RbKTiCl6 (F-43m, #216) by GGA-PBEsol => V/N 26.3 Å³/atom
LiPd2Sb(110) (Fm-3m, #225), 4.5 Å film by GGA-PBE => E_vac − E_F 3.88 eV
Sn3S2Se3Te (Cm, #8), free-standing 2D crystal, 1 layer by PBE+D3(BJ) => nearest-neighbor distance averaged over all atoms 2.676 Å, vertical distance between the top and bottom atoms 3.535 Å, cell length a 3.800 Å, length of lattice vector b 19.82 Å
SnCuO2 (P4mm, #99), free-standing 2D crystal, 4 layers by vdW-DF-cx => calculated bandgap energy 0.00 eV
tantalum monophosphide (TaP) (P-6m2, #187) by PET-OMAD-S (machine-learned potential) => V/N 15.5 Å³/atom
gallium(III) antimonide-I, Sn atom occupying a Ga lattice site, 25% Sn by GGA-PBE => calculated energy of the lowest unoccupied state relative to the highest occupied state 0.000 eV
rock-salt zirconium mononitride(110) (Fm-3m, #225), 8.0 Å film by GGA-PBEsol => surface energy per unit area 2.93 J/m^2
TaNbCN (R3m, #160), neutral Ta vacancy, 28-atom cell by rev-vdW-DF2 => density of states N(E) averaged over approximately E_F ± 0.4 eV 0.320 states/eV per atom
FeC2N2Te2 (C2/m), sheet, 2 layers by LDA (remark: doubtful) => electron effective mass m* 0.60 m_e
2H-MoTe2 (P63/mmc) by GGA-PBE (remark: doubtful) => hole conductivity effective mass (directional harmonic mean) 1.500 m_e
NiFe2Co (P-6m2, #187) by GGA-PBEsol => magnetization M 1.78 Bohr magnetons per atom
ordered In0.5Al0.5N (Pmn21, #31) by LDA => elastic Debye temperature θ_D 550.4 K
Sc6CdIn (P-6m2, #187), neutral C interstitial, 24-atom cell, from the pure elements by PET-MAD-S 1.6 (machine-learned potential) => E_form -2.31 eV
TiTaC2 (R-3m, #166) by GGA-PBEsol => density of states N(E) averaged over approximately E_F ± 0.2 eV 0.292 states/eV per atom, Fermi-surface average of v_F 6.787 10⁵ m/s
Fe2Ni(010) (Immm, #71), 8.4 Å film by PET-OMat-S (machine-learned potential) => surface energy per unit area 2.39 J/m^2
BiSb3Te6 (Cm, #8) by HSE06@PBE => calculated widest band gap in the vicinity of the Fermi level 0.492 eV, calculated energy of the lowest unoccupied state relative to the highest occupied state 0.492 eV [experimental value: BiSb3Te6 (alloy, R-3m): band gap = 0.17 eV (FTIR absorption edge)]